Computed values

[r2SCAN+D3(BJ)] TeSe2 (space group P-3m1): energy of formation = 0.00 eV per atom
[RPA@r2SCAN] GaSe (space group F-43m): energy of formation = -0.14 eV per atom [experimental value: GaSe (P-6m2): formation enthalpy = -159 kJ/mol (298 K)]